Simulation summary

According to mBJ, Al3GaN3P (Pm) has an electron effective mass of 0.28 m_e.
At the r2SCAN meta-GGA level, Mg5ZnO6 (P-3m1) shows a lattice constant a of 2.982 Å and a lattice constant c of 14.59 Å.
At the TM level, an isolated sheet of Sb2Se3 (P21/c, No. 14) (1-layer) shows a computed smallest direct gap of 1.519 eV. In experiments on bulk Sb2Se3 (phase not stated), the smallest direct gap is 1.17 eV (polycrystal, stoichiometric).
According to HSE06 hybrid DFT, a thin (101)-oriented layer of Ag6Al (t_film ≈ 9 Å, surface ∥ parent {771}_cubic) has a work function of 4.08 eV.
According to HSE06 hybrid DFT, the (010) surface of VW2GeSi5 (Fmm2) (6.8 Å film) has a density of states within about 0.2 eV of the Fermi level of 0.452 states/eV per atom.
At the HISS level, the (100) surface of Pb2SnSe3 (Cmmm) (9.1 Å film) shows a computed smallest direct gap of 0.915 eV. Experimentally, Pb2SnSe3 (alloy, Fm-3m) has a band gap of 0.1 eV (film, doped, 2 K, infrared Landau-level magneto-spectroscopy).
According to SevenNet-0 (machine-learned potential), a neutral Al vacancy in NbVAl2 (P4/mmm) (32-atom cell, from the pure elements) has a formation energy of 2.60 eV.
At the r2SCAN meta-GGA level, Ni substituting for Pd in Pd6S (P-31c) (1 in 36) shows a substitution energy of 0.41 eV.
According to HSE06+D3, an isolated sheet of ZrS2I2 (P-1, No. 2) (number of layers: 3) has an ionization potential of 6.56 eV.
According to r²SCAN+SOC, the (110) surface of Y3AgZn2 (P4/mmm, No. 123) (10.0-Å-thick slab) has a density of states within about 0.2 eV of the Fermi level of 0.881 states/eV per atom.
At the HSE06 hybrid DFT level, a neutral Ag vacancy (site 3 of 4) in Ag2Al (Cm) (36-atom cell, Al-rich) (remark: doubtful: it includes the strain energy of another functional's geometry) shows a formation energy of 0.69 eV.
At the OFR2 level, MoPt2-type WPt2 shows a computed band gap of 0.00 eV.
At the HSE06 hybrid DFT level, a neutral Pb-on-S antisite (site 1 of 2) in Pb8S4SeTe3 (P-1, No. 2) (32 atoms per supercell) shows a computed gap between filled and empty levels of 0.000 eV.
According to r2SCAN meta-GGA, Sc5GeS5 (C2/m, No. 12) has a shortest distance between two atoms of 2.555 Å.
At the DFT (PBEsol) level, a substitutional Cl impurity at the Se site in YScSe2 (R-3m, No. 166) (1 out of 14) (remark: doubtful) shows a substitution energy of 0.94 eV.
At the r2SCAN meta-GGA level, Sb substituting for Ge (site 2 of 9) in Ge9Si5 (Cm) (1 in 27) shows a computed widest gap near the Fermi level of 0.671 eV and a computed gap between filled and empty levels of 0.000 eV.
According to DFT (PBEsol), a neutral Mn monovacancy (site 1 of 2) in bixbyite Mn2O3 (Ia-3, No. 206) (40-atom simulation cell, O-rich chemical potentials) has a formation energy of -2.32 eV.
At the DFT (PBEsol) level, Ni10Au2In3Co (Pmmm, No. 47) shows a volume of 12.9 Å³/atom.
According to DFT-LDA, the (100) surface of Sc3Ir2Cu (Cmmm, No. 65) (9.1-Å-thick slab) (remark: doubtful: it includes the strain energy of another functional's geometry) has a surface energy of 1.91 J/m2.
According to r2SCAN meta-GGA, Sc4CNSe2 (P2/m, No. 10) has a lattice constant a of 6.014 Å, a lattice constant b of 3.477 Å, a lattice constant c of 6.409 Å, a density of 4.746 g/cm³, a mean distance to the nearest neighbour of 2.427 Å and a mean distance from Se to its 6 nearest neighbours of 2.727 Å.
At the r2SCAN meta-GGA level, a neutral Pd-on-Hf antisite in Hf2Pd9Sn (P4/mmm, No. 123) (24 atoms per supercell) shows a mean outward shift of the defect site's first shell of neighbours of 0.007 Å and a largest shift of a host atom of 0.124 Å.
According to MACE-MPA-0 (machine-learned potential), In3GaAl4Sb8 (Pm) has a formation energy of -0.14 eV/atom.
According to DFT (PBEsol), the (110) surface of low-cristobalite AlPO4 (10.2-Å-thick slab) has a computed band gap of 5.14 eV. In experiments on bulk AlPO4 (phase not stated), the optical gap is 8.1 eV.
According to HSE06 hybrid DFT, a substitutional Eu impurity at the La site in rhombohedral LaGaO3 (R-3c, No. 167) (25% Eu-doped) has a computed widest gap near the Fermi level of 3.294 eV, a computed gap between filled and empty levels of 2.068 eV, a net spin moment of the cell of 6 μB and a largest spin moment on one atom of 5.916 μB. Measurements on undoped LaGaO3 (orthorhombic perovskite, Pnma) find a band gap of 4.4 eV.